- cubic CaB₆ (calcium hexaboride) (No. 221): r²SCAN lattice constant a 4.140 Å, density 2.457 g/cm³, mean distance to the nearest neighbour 1.868 Å, shortest distance from B to its first shell of neighbours 1.672 Å, longest distance from B to its first shell of neighbours 1.745 Å; vs measured: a = 4.154 Å (cubic), density 2.49 g/cm³ (298 K)
- hcp Sc (P63/mmc), at 1.5 GPa: GGA-PBE resistivity times mean free path, ρλ (in the basal plane) 13.80 10⁻¹⁶ Ω m², resistivity times mean free path, ρλ (along c) 5.147 10⁻¹⁶ Ω m²
- monoclinic GeSO₃ (No. 11): TPSS electron effective mass 0.75 electron masses
- macedonite (lead titanate): GGA-PBE (remark: doubtful: it relaxed to a cell whose proportions differ from the given one's by over 8%) volume 14.1 Å³ per atom; vs measured: volume 12.68 Å³/atom (298 K, diffraction)
- B2AlP2As (P3m1), -1.2% uniaxial strain along [0001]: TPSS energy relative to the unstrained cell 1.965 meV/atom, uniaxial stress, positive in tension -3.396 GPa
- monoclinic ZnHgCd₃S₅ (No. 8): MACE-MPA-0 (machine-learned potential) (remark: without LO-TO splitting) highest zone-center phonon 285 cm⁻¹
- trigonal Ga₃InTe₂Se₂ (No. 156), (0001)-plane biaxial strain: -2.4%: GW (G₀W₀@PBE) computed smallest direct gap 1.474 eV
- MgO (magnesium oxide), (111)-plane biaxial strain: +3%: HSE06@PBE computed smallest direct gap 5.816 eV; vs measured: unstrained MgO (Fm-3m): band gap 7.8 eV (direct)
- orthorhombic Sn₂NiCu₅ (No. 25), -1.6% axial strain in the [010] direction: LDA computed band gap 0.00 eV
- lacunar spinel AlV₄S₈ (No. 216): SevenNet-0 (machine-learned potential) formation energy -0.98 eV per atom
- orthorhombic Fe₃OsB₈ (No. 38): SevenNet-l3i5 (machine-learned potential) shear modulus (Hill average) 98.95 GPa, Young's modulus (Hill average) 261.5 GPa
- Hf2Zr3O10 (I4/mmm), +3.6% biaxial strain in the (001) plane: GGA-PBEsol strain normal to the (001) plane -1.211 %
- monoclinic ordered Hg₀.₅Zn₀.₅S (No. 8), +3% axial strain in the [010] direction: GGA-PBEsol computed smallest direct gap 0.532 eV
- tetragonal ordered Cd₀.₅Zn₀.₅O (No. 115), -0.75% axial strain in the [100] direction: GGA-PBE volume 14.5 Å³ per atom
- monoclinic ZrO2 (P21/c): r²SCAN energy relative to the fluorite structure -56.18 meV/atom
- trigonal WSSe (No. 164), ordered P-3m1 structure with 10% unlike-atom pairs: r2SCAN+rVV10 (remark: doubtful: it includes the strain energy of another functional's geometry) energy relative to the P3m1 order -0.462 meV/atom
- ilmenite-type calcium stannate: PBE+D3(BJ) volume 13.7 Å³ per atom; vs measured: volume 13.29 Å³/atom (diffraction)
- TaVCN (P4/mmm): PET-MAD-S 1.6 (machine-learned potential) elastic constant C44 81.49 GPa, Poisson's ratio (Hill average) 0.305, longitudinal speed of sound in a polycrystal 6.564 km/s, transverse speed of sound in a polycrystal 3.477 km/s, elastic Debye temperature 537.4 K
- orthorhombic CuAg₂Co (No. 25), at 6 GPa: GGA-PBEsol magnetic moment 0.39 μB per atom
- orthorhombic PdPt₂Fe (No. 47): r²SCAN computed band gap 0.00 eV
- orthorhombic NbTaLi₂O₆ (No. 38): GGA-PBE computed smallest direct gap 3.413 eV
- rhombohedral ordered PbS₀.₇₅Se₀.₂₅ (No. 166): GGA-PBE lattice constant a 4.284 Å, lattice constant c 41.99 Å, density 7.494 g/cm³, mean distance to the nearest neighbour 3.020 Å, shortest distance from S to its first shell of neighbours 3.009 Å, longest distance from S to its first shell of neighbours 3.012 Å
- tetragonal YLaCdO₄ (No. 107): r²SCAN (remark: doubtful: it includes the strain energy of another functional's geometry) formation energy -2.67 eV per atom
- ZrIrSi2 (Pmn21): PET-MAD-S 1.6 (machine-learned potential) shear modulus (Hill average) 61.25 GPa, Young's modulus (Hill average) 163.9 GPa